| compound | symmetry | case | experiment | theory | remark | result |
|---|---|---|---|---|---|---|
| InAl5P2As4 | Pmm2 | +1.2% biaxial strain in the (010) plane | - | PET-OMat-S (machine-learned potential) | - | volume 23.9 Å³/atom |
| PdPtNi2O4 | C2/m | +2.4% biaxial strain in the (100) plane | - | LDA | - | volume 10.5 Å³/atom |
| Pb₄SSeTe₂ | Pmm2 | +1.6% isotropic strain within the (010) plane | - | PET-OMAD-S (machine-learned potential) | - | energy relative to the unstrained cell 5.784 meV/atom; mean in-plane stress, positive in tension 1.768 GPa |
| Zr2SSe3 | - | sheet, on the lattice of Sn2SSe3 | - | LDA | - | mean distance to the nearest neighbour 2.597 Å; height between the outermost atoms 3.134 Å; mean distance from the Zr site to its 6 nearest neighbours 2.633 Å |
| 1T-FeCl₂ | - | - | FeCl2 (hexagonal, R-3m): ordered moment = 4.4 μB (for Fe, neutron diffraction) | rev-vdW-DF2 | - | density of states within about 0.2 eV of the Fermi level 0.805 states/eV per atom; mean Fermi velocity 1.482 10⁵ m/s; spin polarisation near the Fermi level -100 %; largest spin moment on one atom 3.498 μB |
| wurtzite MgS | - | +0.8% isotropic strain within the (0001) plane | unstrained MgS (Fm-3m): volume = 17.61 Å³/atom (diffraction) | PBEsol | - | volume 22.7 Å³/atom |
| α-Sn | - | - | - | PET-MAD-S 1.6 (machine-learned potential) | - | energy relative to the β-tin structure -132.8 meV/atom |
| W₃PtSi₅ | Imm2 | using the W₃GeSi₅ cell parameters | - | PBEsol | - | theoretical band gap 0.00 eV |
| PbAl₂TiO₆ | I4̄2m | - | - | MACE-MPA-0 (machine-learned potential) | without LO-TO splitting | top optical phonon 738 cm-1 |
| PtGe₄Se₂Te₃ | Cm | - | - | PET-MAD-S 1.6 (machine-learned potential) | - | shear modulus (Hill average) 12.14 GPa; Young's modulus (Hill average) 33.64 GPa; Poisson's ratio (Hill average) 0.385; longitudinal speed of sound in a polycrystal 3.027 km/s; transverse speed of sound in a polycrystal 1.307 km/s; elastic Debye temperature 152.4 K |
| ZrS₂ | P6₃mc | - | - | optB88-vdW | - | elastic constant C33 43.19 GPa; elastic constant C44 7.39 GPa |
| In₂Ga₂P₃As | R3m | +3% isotropic strain within the (0001) plane | - | PBEsol | - | energy relative to the unstrained cell 17.02 meV/atom; mean in-plane stress, positive in tension 3.830 GPa |
| NaH₂AlCO₅ | Imma | -1% [001] uniaxial strain | - | PBEsol | - | longest distance from Na to its first shell of neighbours 2.455 Å; mean transverse strain 0.376 % |
| Ru₅GeSi₂ | P2/m | (100) plane strained biaxially by -3%, remaining dimensions unchanged | - | PBE | - | energy relative to the unstrained cell 48.78 meV/atom; mean in-plane stress, positive in tension -20.99 GPa |
| IrCo | R3̄m | -2.4% isotropic strain within the (112̄0) plane | - | SCAN | - | density of states within about 0.4 eV of the Fermi level 1.034 states/eV per atom; largest spin moment on one atom 1.791 μB |
| CrNbC₂ | R3̄m | - | - | r²SCAN | doubtful: it includes the strain energy of another functional's geometry | energy of formation -0.30 eV/atom |
| InGaSSe | - | two-dimensional structure, isotropic in-plane strain of -1% | - | LDA | - | mean electron mass 0.19 m_e |
| MgAl2S4 | - | sheet | - | PBEsol | - | lattice constant a 3.677 Å; mean distance to the nearest neighbour 2.266 Å; height between the outermost atoms 9.029 Å |
| B2 VRu | - | +1% isotropic strain within the (001) plane | - | r²SCAN | - | density of states within about 0.2 eV of the Fermi level 1.537 states/eV per atom; mean Fermi velocity 3.109 10⁵ m/s; energy relative to the unstrained cell 2.527 meV/atom; mean in-plane stress, positive in tension 2.997 GPa |
| KBiRu₂O₆ | Imm2 | -3% [001] uniaxial strain | - | PBEsol | - | volume 11.8 Å³/atom |
| MgZn₂O₃ | P3m1 | P3m1-ordered, unlike-pair fraction 17% | - | SevenNet-l3i5 (machine-learned potential) | - | energy relative to the P63mc order 2.500 meV/atom |
| Heusler Ni₂MnIn | - | -1.6% isotropic strain within the (001) plane | unstrained Ni2MnIn (Fm-3m): volume = 13.96 Å³/atom (diffraction) | PET-OMat-S (machine-learned potential) | - | volume 13.8 Å³/atom |
| MgCd₄Zn₃O₈ | Pm | +2.4% [001] uniaxial strain | - | revTPSS | doubtful: the gap is so narrow that the bands may be inverted | mean electron mass 0.07 m_e |
| Nb₃Cr₂N₅ | C2/m | +1.2% isotropic strain within the (100) plane | - | PBE | - | lattice constant a 9.651 Å; lattice constant b 4.363 Å; lattice constant c 6.898 Å; density 7.338 g/cm³; mean distance to the nearest neighbour 2.109 Å; shortest distance from N to its first shell of neighbours 2.055 Å |